GaAl3InSb5 [Cm] | PBE+D4 | directionally averaged hole effective mass (harmonic mean) 0.123 mₑ | energy relative to the composition-weighted average of GaAl₄Sb₅ and GaIn₄Sb₅ in their Imm2 forms 3.606 meV atom⁻¹
Hf₃WC₄ [R3̄m, no. 166], neutral C vacancy (V_C) (next to 6 Hf), 32-atom supercell, elemental reference states | PBE | E_f 1.56 eV
NaIn [Pm3̄m, no. 221] | WC | calculated band gap 0.00 eV
FeRu3, (0001) film, about 8 Å thick | PBE (remark: doubtful) | near-Fermi-level density of states (DOS, window half-width ≈ 0.2 eV) 1.325 states/eV per atom
MnSe [R3̄m, no. 166], Fe on the Mn site (Fe_Mn), 1 of 14 replaced | PBEsol (remark: doubtful: it includes the strain energy of another functional's geometry) | ΔE_sub 1.11 eV
MnP-type NiSi [Pnma, no. 62] | PBE | mean atomic volume 12.2 A^3/atom [observed: volume = 12.09 Å³/atom (diffraction)]
ordered Mo₀.₅W₀.₅Si₂ [Cmmm, no. 65] | PET-OMAD-S (machine-learned potential) | transverse wave speed c_T in a polycrystalline solid 4.492 km s⁻¹ | elastic Debye temperature θ_D 622.1 K
alpha-Ga₂O₃ [R3̄c, no. 167], (0001) slab, slab thickness = 4.5 Å | HSE06@PBE | calculated E_g (direct) 3.925 eV [observed: bulk Ga2O3 (corundum, R-3c): smallest direct gap = 5.32 eV]
Bi2Sb2Se3Te3 [Cm], sheet, 1 layer | PBE+D3 (remark: doubtful) | ionization energy 5.39 eV
B1 LiH, (110) slab, slab thickness = 7.0 Å | PBEsol | calculated band gap 2.70 eV
Ti₂IrPdSi₄ [Pm, no. 6], neutral Ti on the Ir site (Ti_Ir), periodic cell with 32 atoms | PBEsol | near-Fermi-level density of states (DOS, window half-width ≈ 0.4 eV) 0.497 states/eV per atom
Al₄InGaTe₃Se₃, freestanding sheet | PET-OMat-S (machine-learned potential) | E_f -0.52 eV/atom